DFT results

Calculations on Fe6NiPd [#123] with PBEsol yield a calculated density of 8.861 g/cm^3, a ⟨dNN⟩ of 2.462 Å, a lattice parameter a of 3.903 Å, a unit-cell parameter c of 6.154 Å and a mean Pd-site bond distance (CN = 14) of 2.675 Å. With PBEsol, we obtain for rhombohedral CdO3Sn a calculated density of 7.097 g/cm^3, a ⟨dNN⟩ of 2.095 Å, a lattice parameter a of 5.493 Å, a unit-cell parameter c of 14.99 Å and a shortest Sn nearest-neighbor distance of 2.062 Å. Experiment gives it a = 5.453, c = 14.96 Å. Experiment gives CdO3Sn (perovskite type, Pnma) a density of 7.615 g/cm³ (X-ray cell volume).